crystal; space group; case; theory; remark; cell volume per atom [A^3/atom]; measured
RuNO2F6; Cmmm, no. 65; under 6 GPa pressure; DFT-LDA; -; 10.3; -
GaSb (gallium antimonide); -; -; DFT-LDA; -; 27.6; -
HfNbAl4; F-43m, no. 216; -; SCAN; -; 16.3; -
Mg6HgO7; Immm, no. 71; -; GGA-PBEsol; -; 10.2; -
LiNO2; Amm2, no. 38; -; GGA-PBEsol; -; 12.4; -
Sr2CaMg6N6; P-31m; -; PET-OMAD-S (machine-learned potential); -; 13.9; -
K2YO6I; Fm-3m, no. 225; (001) biaxial strain, ε = +2%; HSE; -; 14.3; -
ordered Zn0.5Cd0.5O; P4/mmm, no. 123; +3.6% strain applied along the [001] axis; r²SCAN; -; 11.7; -
Hg4CdSeTe4; R3m, no. 160; -; GGA-PBEsol; -; 33.3; -
ZrSe5; Cmcm; -; optB86b-vdW; -; 26.2; -
BaCa2P2; P-3m1; +1.5% uniaxial strain along [11-20]; r²SCAN; -; 31.1; -
ScNi5; F-43m, no. 216; (111) biaxial strain, ε = -0.8%; PET-OMAD-S (machine-learned potential); -; 11.8; unstrained ScNi5 (P6/mmm): volume 12.34 Å³/atom (diffraction)
In4BSb5; R3m; -; r²SCAN; -; 31.9; -
α-MgCl2; R-3m; -; r2SCAN+D3(BJ); -; 21.8; volume 21.88 Å³/atom (diffraction)
Zr2Si; I4/mcm; -; HSE; -; 19.3; volume 19.39 Å³/atom (diffraction)
BeZn2O3; Cmc21, no. 36; -; r²SCAN; -; 9.8; -
LiAuH2; R-3m, no. 166; -; PBEsol+D3; -; 9.5; -
Au2Pb2BiSb; P-4m2, no. 115; -; SCAN+rVV10; -; 27.0; -
Y2Zn2NiPtGe4; C222, no. 21; -; HSE; -; 17.4; -
Zr8Co2FeNi; P422, no. 89; -; EAM (force field); doubtful: it relaxed to a cell whose proportions differ from the given one's by over 8%; 18.0; -
TaSe2H; Cm, no. 8; -; rVV10; -; 17.5; -
CuAu-ordered Ga0.5Al0.5As; -; under 8 GPa pressure; GFN1-xTB (tight binding); -; 20.7; -
AuInSn; P63mc, no. 186; -; GGA-PBEsol; -; 23.8; -
Cd2HgZnTe2SeS; Pmm2; -; GGA-PBEsol; -; 28.6; -